HSE06 predicts that the (100) Ge1 Rh1 Ru1 Ta1 surface [I-4m2] (t_film = 4.0 Å) has a work function of 4.32 eV. r2SCAN+SOC gives Ca5Mg4Y [P4/mmm] (remark: doubtful: it includes the strain energy of another functional's geometry) a formation energy of -0.02 eV/atom. r²SCAN predicts that a neutral V_Ga center (site 2 of 2) in Al1 Ga3 N6 Sc2 [P2/m] (24-atom simulation cell) has a computed widest gap near the Fermi level of 1.867 eV and a computed gap between filled and empty levels of 0.000 eV. HSE06 gives Hg2Zn2S3Se [Cm] a computed band gap of 1.37 eV. SevenNet-l3i5 (machine-learned potential) predicts that a N_O center (1-fold site) in a sheet of Cu1 O4 S1 (substituted fraction x = 1/16) (remark: not the ground state) has a substitution energy of 3.70 eV. r²SCAN predicts that GaAs [P42/mnm] has a volume of 24.0 Å³/atom. When GaAs (F-43m) is measured, the volume is 22.59 Å³/atom (diffraction). r2SCAN+SOC predicts that Sr4CaAl9 [R-3m] has a density of states within about 0.4 eV of the Fermi level of 0.409 states/eV per atom. r2SCAN+D3(BJ) predicts that a sheet of InSb3S6 [Cmc21] (1 layer) has an electron effective mass of 0.40 m_e. r²SCAN gives Bi1 O14 Sb7 [P1] a volume of 14.8 Å³/atom. r²SCAN predicts that the (100) As1 Mn1 O8 Y2 surface [I-4m2] (t_film = 7.1 Å) has an electron affinity of 4.94 eV. r²SCAN predicts that a neutral V_H center in As1 Ca1 H1 Mn1 [P4/nmm] (32-atom simulation cell) has a mean outward shift of the defect site's first shell of neighbours of 0.166 Å and a largest shift of a host atom of 0.168 Å. HSEsol+SOC predicts that the (010) Pb3 S5 Zn2 surface [C2/m] (t_film = 8.2 Å) has an electron affinity of 3.69 eV.